DFT results

AlScY6N8 [P2/m]
functional: DFT-LDA
remark: doubtful: the gap is so narrow that the bands may be crossed or inverted
theoretical Eg: 0.14 eV

double perovskite WCa3O6, +2.4% axial strain along [100] at fixed cross-section
functional: MS2
theoretical Eg: 3.23 eV
expt.: unstrained WCa3O6 (P21/c): band gap = 3.6 eV (powder, diffuse reflectance)

CaAgZnSi2 [C2]
functional: AM05
theoretical Eg: 0.00 eV

ordered Sr0.8Ca0.2O [I4/m]
functional: B1WC
theoretical Eg: 4.67 eV

Ga2Cu2S5 [P63/mmc]
functional: rev-vdW-DF2
theoretical Eg: 0.00 eV

VWSi4C6 [P3m1]
functional: HSE06 hybrid DFT
theoretical Eg: 0.00 eV

C4N5Se3 [P-1], (001)-plane biaxial strain: -2%
functional: HSE03
theoretical Eg: 0.00 eV

Bi2Ru6Ti4SbAs [Cm]
functional: HSE06 hybrid DFT
theoretical Eg: 0.86 eV